{"compound": "Ga4In10Se21", "space_group": "P31c, no. 159", "method": "r²SCAN+rVV10", "volume [Å³/atom]": 27.1}
{"compound": "SrNa2GeS4", "space_group": "Fmm2, no. 42", "method": "r²SCAN", "volume [Å³/atom]": 22.8, "experiment": "SrNa2GeS4 (R3c): volume 23.15 Å³/atom (296 K, diffraction)"}
{"compound": "AlGaRu2", "space_group": "Fm-3m, no. 225", "method": "r²SCAN", "volume [Å³/atom]": 13.4}
{"compound": "KBiO3", "space_group": "Pn-3", "method": "r²SCAN", "volume [Å³/atom]": 16.9}
{"compound": "zinc pyroarsenate", "space_group": "C2/c, no. 15", "method": "r²SCAN", "volume [Å³/atom]": 12.2, "experiment": "volume 12.13 Å³/atom (240 K, diffraction)"}
{"compound": "ThY8C2N4F6", "space_group": "C2/m, no. 12", "method": "r²SCAN", "volume [Å³/atom]": 14.8}
{"compound": "Nb6K2P3S6", "space_group": "P-62m, no. 189", "method": "r²SCAN", "volume [Å³/atom]": 19.6}
{"compound": "HfPt6Ag", "space_group": "R-3m", "method": "r²SCAN", "volume [Å³/atom]": 15.9}
{"compound": "Ir4Si3As2Te3", "space_group": "P-1, no. 2", "method": "r²SCAN+rVV10", "volume [Å³/atom]": 18.6}
{"compound": "PtLaSb", "space_group": "F-43m, no. 216", "method": "r²SCAN", "volume [Å³/atom]": 26.6}
{"compound": "SnOF2", "space_group": "Cmcm, no. 63", "method": "r²SCAN+rVV10", "volume [Å³/atom]": 12.6}
{"compound": "AlY5Si6O21", "space_group": "C2, no. 5", "method": "PBE0", "volume [Å³/atom]": 12.3}
{"compound": "V3NbO10", "space_group": "Pmn21, no. 31", "method": "r²SCAN", "volume [Å³/atom]": 14.1}
{"compound": "Rh3Si", "space_group": "I4/mcm, no. 140", "method": "r²SCAN", "volume [Å³/atom]": 13.3}
{"compound": "CuNa11C12O12N12", "space_group": "C2, no. 5", "method": "r²SCAN", "volume [Å³/atom]": 10.6}
{"compound": "Bi18Zr27CsN18", "space_group": "P3m1, no. 156", "method": "r²SCAN", "volume [Å³/atom]": 23.1}
{"compound": "Ir2Ba", "space_group": "P4132, no. 213", "method": "r²SCAN", "volume [Å³/atom]": 25.6}
{"compound": "Cu2Sb-type MnAlGe", "space_group": "P4/nmm", "method": "r²SCAN", "volume [Å³/atom]": 14.8, "experiment": "volume 15.15 Å³/atom (diffraction)"}
{"compound": "BiTaTi2", "space_group": "P4/nmm, no. 129", "method": "r²SCAN+rVV10", "volume [Å³/atom]": 20.8}
{"compound": "In13Ge2B2As15S64", "space_group": "P1, no. 1", "method": "r²SCAN+rVV10", "volume [Å³/atom]": 24.6}
{"compound": "TiMnSi", "space_group": "P-62m", "method": "r²SCAN", "volume [Å³/atom]": 14.3}
{"compound": "SnMgTlCsO4", "space_group": "R3, no. 146", "method": "HSE06", "volume [Å³/atom]": 19.1}
{"compound": "Y3HfN4", "space_group": "Cmmm", "method": "r²SCAN", "volume [Å³/atom]": 13.7}
{"compound": "MoB2O4", "space_group": "I-42d, no. 122", "method": "r²SCAN+U", "volume [Å³/atom]": 10.1}
{"compound": "MgPt5Ag3", "space_group": "P31m", "method": "r²SCAN", "volume [Å³/atom]": 15.8}
{"compound": "V4Ti2Ge3C4", "space_group": "P-6m2, no. 187", "method": "r²SCAN", "volume [Å³/atom]": 11.8}
{"compound": "Mo3Na2O10", "space_group": "C2/c, no. 15", "method": "r²SCAN", "volume [Å³/atom]": 14.3}
{"compound": "ZnLi2Ge5", "space_group": "I-42d, no. 122", "method": "r²SCAN+rVV10", "volume [Å³/atom]": 19.2}
{"compound": "B25C6N25", "space_group": "P-6m2, no. 187", "method": "HSE06", "volume [Å³/atom]": 10.8}
{"compound": "KLaTeO5", "space_group": "Pnma", "method": "r²SCAN", "volume [Å³/atom]": 13.9}
{"compound": "erbium oxyfluoride", "space_group": "Pnma, no. 62", "method": "r²SCAN", "volume [Å³/atom]": 11.8}
{"compound": "PuO2(SO4)", "space_group": "P-1", "method": "r²SCAN+rVV10", "volume [Å³/atom]": 14.0}